DFT results

W<sub>5</sub>NbRh<sub>2</sub> (P-4m2, #115) by HSE → calculated band gap E<sub>g</sub> 0.00 eV
rock-salt CaO (Fm-3m), +1.5% uniaxial strain along [110] by DD-RSH-CAM → calculated band gap E<sub>g</sub> 6.92 eV; vs measured: unstrained CaO (Fm-3m): band gap 7.0 eV
HfZrSnS<sub>6</sub> (Cm, #8) by GLLB-SC → calculated band gap E<sub>g</sub> 1.65 eV
Ba<sub>2</sub>SrBi<sub>2</sub> (P-3m1, #164) by DFT-LDA (remark: doubtful: the gap is so narrow that the bands may be crossed or inverted) → calculated band gap E<sub>g</sub> 0.11 eV
TiNb<sub>6</sub>In (Pm-3, #200) by r²SCAN → calculated band gap E<sub>g</sub> 0.00 eV
HfZrSe<sub>2</sub>Te<sub>2</sub> (P-3m1, #164), (0001) biaxial strain, ε<sub>∥</sub> = +1%, ε<sub>⊥</sub> = 0 by HSE12 → calculated band gap E<sub>g</sub> 0.00 eV
Hf4RuAl (I422) by r²SCAN → calculated band gap E<sub>g</sub> 0.00 eV
Sn3NO4F3 (R3) by HSE → calculated band gap E<sub>g</sub> 2.68 eV
Sc<sub>4</sub>Se<sub>5</sub>S (Pm, #6) by HSE → calculated band gap E<sub>g</sub> 1.92 eV
CuTaO<sub>3</sub> (C2/m, #12) by M06-SX → calculated band gap E<sub>g</sub> 3.48 eV; vs measured: CuTaO3 (R-3c): band gap 2.23 eV (powder, diffuse reflectance)
1T-titanium disulfide, [1-100], [11-20] shear strain component = +2.4% by r2SCAN+rVV10 → calculated band gap E<sub>g</sub> 0.00 eV; vs measured: unstrained TiS2 (C6, P-3m1): optical gap 0.7 eV (298 K, Ti1+xS2, x near 0)
antifluorite rubidium telluride (Fm-3m, #225) by HSE → calculated band gap E<sub>g</sub> 2.66 eV; vs measured: Rb2Te (phase not stated): band gap 3.3 eV
Sc2O2S (P-3m1), -4.5% uniaxial strain along [0001] by DFT-LDA → calculated band gap E<sub>g</sub> 2.12 eV
PdNiAs (P-62m) by HSE → calculated band gap E<sub>g</sub> 0.00 eV
Cs<sub>2</sub>LiIrO<sub>6</sub> (Fm-3m, #225) by BLYP → calculated band gap E<sub>g</sub> 0.62 eV
La<sub>3</sub>N<sub>2</sub>S (P-3m1, #164) by r²SCAN → calculated band gap E<sub>g</sub> 0.00 eV
TaNi<sub>5</sub> (F-43m, #216) by HSEsol → calculated band gap E<sub>g</sub> 0.00 eV
PbSi<sub>6</sub>C<sub>7</sub> (R3m, #160) by GGA-PBEsol (remark: doubtful: the gap is so narrow that the bands may be crossed or inverted) → calculated band gap E<sub>g</sub> 0.05 eV
Sr<sub>4</sub>As<sub>2</sub>HBr (R-3m, #166) by DD-PBE0 → calculated band gap E<sub>g</sub> 2.45 eV
Nb2Co (I4/mcm), -3% biaxial strain in the (110) plane by r²SCAN → calculated band gap E<sub>g</sub> 0.00 eV
MgZrIrTl (F-43m, #216) by SG4 → calculated band gap E<sub>g</sub> 0.70 eV
Ba2Li (I4/mcm) by HSE → calculated band gap E<sub>g</sub> 0.00 eV
rhombohedral BiAlO<sub>3</sub> by GGA-PBEsol → calculated band gap E<sub>g</sub> 2.81 eV
α-SnS (Pnma), +2% uniaxial strain along [001], other dimensions held by HSE → calculated band gap E<sub>g</sub> 1.50 eV; vs measured: unstrained SnS (orthorhombic layered, Pnma): band gap 1.15 eV (80 K, optical absorption)
Sb (antimony) (I4/mmm, #139) by HSE03 → calculated band gap E<sub>g</sub> 0.00 eV; vs measured: Sb (amorphous): band gap 0.1 eV
MgZn<sub>4</sub>SeTe<sub>4</sub> (R3m, #160) by r2SCANh → calculated band gap E<sub>g</sub> 1.83 eV
Ca3PF3 (P21/m) by GGA-PBEsol → calculated band gap E<sub>g</sub> 1.00 eV
Mg2CdSn2Te5 (R3m), on the lattice of Mg2CdZn2Te5 by HISS → calculated band gap E<sub>g</sub> 0.47 eV
beta-gallium(III) oxide (C2/m, #12), +1% uniaxial deformation along [010] by GGA-PBEsol → calculated band gap E<sub>g</sub> 2.19 eV; vs measured: unstrained Ga2O3 (C2/m): band gap 4.9 eV (bulk)
Na<sub>2</sub>Sc<sub>2</sub>S<sub>3</sub>Te (C2, #5) by r²SCAN (remark: doubtful: it relaxed to a cell whose proportions differ from the given one's by over 8%) → calculated band gap E<sub>g</sub> 2.76 eV
MnCoNiTl (F-43m, #216), at the lattice parameters of MnCoNiSn by HSE → calculated band gap E<sub>g</sub> 0.00 eV
FrYS<sub>2</sub> (P6<sub>3</sub>/mmc, #194) by HSEsol → calculated band gap E<sub>g</sub> 2.96 eV